Computed values

We ran PET-OMat-S (machine-learned potential) on Zr7V (P-6m2) and found that its bulk modulus is 93 GPa.
We ran MACE-MPA-0 (machine-learned potential) on monoclinic ZrVMoSi6 (P2, no. 3) and found that its bulk modulus is 181 GPa.
When rhombohedral InGa5P6 (R3, no. 146) is calculated with GFN1-xTB (tight binding), the bulk modulus is 71 GPa.
We ran SevenNet-l3i5 (machine-learned potential) on cubic Rb2HgCrF6 (Fm-3m, no. 225) and found that its bulk modulus is 36 GPa.
When hexagonal TaNbC2 (P-6m2, no. 187) is calculated with PET-MAD-S 1.6 (machine-learned potential), the bulk modulus is 227 GPa.
We ran MACE-MPA-0+D3(BJ) (machine-learned potential) on trigonal CdAl2SiO6 (P-3m1, no. 164) and found that its bulk modulus is 115 GPa.
When Zr3Si3N8 (R3) is calculated with PET-OMat-S+D3(BJ) (machine-learned potential), the bulk modulus is 155 GPa.
We ran PET-OMAD-S (machine-learned potential) on hexagonal KSr2AsI2 (P-6m2, no. 187) and found that its bulk modulus is 22 GPa.
When orthorhombic LaAgSe2 (P2_12_12_1, no. 19) is calculated with PET-OMat-S+D3(BJ) (machine-learned potential), the bulk modulus is 49 GPa.
When cubic Ge3C5 (P-43m, no. 215) is calculated with GGA-PBEsol, the bulk modulus is 221 GPa.
When monoclinic Be3ZnO3Se (Pm, no. 6) is calculated with SevenNet-0 (machine-learned potential), the bulk modulus is 85 GPa.
When PdNiSn8 (C222) is calculated with MACE-MPA-0 (machine-learned potential), the bulk modulus is 56 GPa.
We ran PET-MAD-S 1.6 (machine-learned potential) on Ti3InN4 (Pm-3m) and found that its bulk modulus is 258 GPa.
When tetragonal Ir2NiSi6 (I4/mmm, no. 139) is calculated with PET-OMat-S (machine-learned potential), the bulk modulus is 167 GPa.
We ran WC on TiMo (Pm-3m) and found that its bulk modulus is 185 GPa.
When orthorhombic PbNi2O3 (Cmmm, no. 65) is calculated with MACE-MPA-0 (machine-learned potential) (remark: doubtful: it relaxed to a cell whose proportions differ from the given one's by over 8%), the bulk modulus is 104 GPa.
We ran GGA-PBEsol on tetragonal ZrNbCN (P4/mmm, no. 123) and found that its bulk modulus is 285 GPa.
When fcc Ir (Fm-3m) is calculated with CHGNet 0.3.0 (machine-learned potential), the bulk modulus is 350 GPa. In experiments on it, the bulk modulus is 355 GPa (fcc).
We ran GGA-PBEsol on hexagonal CdMg7 (P-6m2, no. 187) and found that its bulk modulus is 40 GPa.
We ran GGA-PBEsol on β-Mg3As2 (P-3m1) and found that its bulk modulus is 57 GPa.
When rock salt silver chloride is calculated with GGA-PBE, the bulk modulus is 42 GPa. Measurements on AgCl (Fm-3m) find a bulk modulus of 43.9 GPa.
We ran PBE+SOC on cubic cesium fluoride (F-43m, no. 216) and found that its bulk modulus is 21 GPa. When CsF (Fm-3m) is measured, the bulk modulus is 25 GPa (295 K, average of room-temperature measurements in Landolt-Börnstein).
We ran PET-OMat-S (machine-learned potential) on monoclinic W3MoGe2Si6 (C2/m, no. 12) and found that its bulk modulus is 200 GPa.
When silicon-XII is calculated with MACE-MPA-0 (machine-learned potential) (remark: doubtful: this method may have relaxed the cell to another structure than the given one), the bulk modulus is 67 GPa. When it is measured, the bulk modulus is 108 GPa (Si-XII (r8), pressure derivative fixed at 5, compression).
When PbSnTe2 (P4/mmm) is calculated with PW91, the bulk modulus is 41 GPa.
When tetragonal ScTa2Fe (P4/mmm, no. 123) is calculated with SevenNet-l3i5 (machine-learned potential), the bulk modulus is 144 GPa.
We ran PET-MAD-S 1.6 (machine-learned potential) on rhombohedral SrSnNCl (R3m, no. 160) and found that its bulk modulus is 24 GPa.
We ran BLYP+D3 on monoclinic CdHgCl4 (C2/m, no. 12) and found that its bulk modulus is 38 GPa.
When cubic double perovskite La2CoFeO6 is calculated with PET-OMat-S (machine-learned potential), the bulk modulus is 173 GPa.
When L12 ScGa3 (Pm-3m, no. 221) (constrained to the ScAl3 lattice) is calculated with GGA-PBE, the bulk modulus is 77 GPa.
When tetragonal CaPbHf2O6 (P4/mmm, no. 123) is calculated with SevenNet-l3i5 (machine-learned potential), the bulk modulus is 167 GPa.
When TiSiO4 (Cmmm) is calculated with PET-MAD-S 1.6 (machine-learned potential), the bulk modulus is 255 GPa.